formula & space group & method & result & experiment \\
\hline
Cu2Bi2O2SSe & P4mm & DSH & computed electronic band gap 1.4 eV & BiCuOS0.5Se0.5 (alloy, P4/nmm): band gap 0.89 eV (infrared diffuse reflectance) \\
KCl$_2$F & P4/mmm, tetragonal & LAK & conduction-band effective mass 0.58 mₑ & - \\